Simulation summary

## B2 CoHf [Pm-3m]
r2SCAN results
remark: not the ground state
magnetic moment: 0.49 μ_B/atom

## MnRh2Ga [Fm-3m], +1.5% uniaxial strain along [001]
r2SCAN results
magnetic moment: 1.09 μ_B/atom

## Mn2PtNi9 [P-3m1]
HSE12 results
magnetic moment: 1.36 μ_B/atom

## CaCr2As2 [P-3m1]
PBEsol results
remark: not the ground state
magnetic moment: 1.35 μ_B/atom

## TiAu3 [Pm-3m]
MS1 results
magnetic moment: 0.49 μ_B/atom

## CoHgC4N4Se3S [P1]
r²SCANh results
magnetic moment: 0.21 μ_B/atom

## CoRh2Au [I-4m2]
SCAN results
magnetic moment: 1.04 μ_B/atom

## Ta3Ti2CN4 [P-6m2], in the Ta3V2CN4 lattice
LDA results
magnetic moment: 0.00 μ_B/atom

## Sc3FeRh2 [P4/mmm]
vdW-DF2 results
magnetic moment: 0.00 μ_B/atom

## TaPd2Ni [P4/mmm], biaxially strained by -3.6% in the (001) plane, cell otherwise fixed
PBEsol results
magnetic moment: 0.00 μ_B/atom

## CoPt2Cu [C2/m]
r2SCAN results
magnetic moment: 0.59 μ_B/atom

## MgVO3 [Cmcm], -0.8% (100) biaxial strain
mTASK results
magnetic moment: 0.20 μ_B/atom

## Mn4Pd4Ge [I4/mmm]
r²SCAN+rVV10 results
remark: not the ground state
magnetic moment: 1.92 μ_B/atom

## Mn2CoGa [F-43m], +2.4% biaxial strain in the (111) plane
LAK results
magnetic moment: 2.03 μ_B/atom
measured: unstrained Mn2CoGa (F-43m): saturation moment per atom 0.505 μB (polycrystal, SQUID magnetometry at 5 K in 5 T)

## Mn2HgSeTe2 [Cm]
AM05 results
remark: not the ground state
magnetic moment: 1.67 μ_B/atom

## FeInF6 [R-3]
LDA results
remark: not the ground state
magnetic moment: 0.62 μ_B/atom

## Mg6NbV2Pb3 [C2/m]
r²SCAN+SOC results
magnetic moment: 0.31 μ_B/atom

## TaFeIr2 [I-4m2]
r²SCAN+rVV10 results
remark: not the ground state
magnetic moment: 0.81 μ_B/atom

## Mg2Sc2MoWO8 [C2/m]
HISS results
remark: not the ground state; doubtful: a reported test of magnetic order or of stability may not show what is said of it
magnetic moment: 0.00 μ_B/atom

## CoNiCu4 [P4/mmm]
r²SCAN+rVV10 results
magnetic moment: 0.29 μ_B/atom

## NiPbF6 [R-3]
r²SCAN0 results
magnetic moment: 0.25 μ_B/atom

## CrAu5 [P4/mmm]
r2SCAN results
remark: not the ground state
magnetic moment: 0.68 μ_B/atom

## CuSiO3 [Pmma], uniaxial [010] strain of +1.5%
rVV10 results
remark: not the ground state
magnetic moment: 0.20 μ_B/atom

## Ba2LaRuO6 [R-3], +1.5% (0001) biaxial strain
HSE06 results
remark: not the ground state
magnetic moment: 0.30 μ_B/atom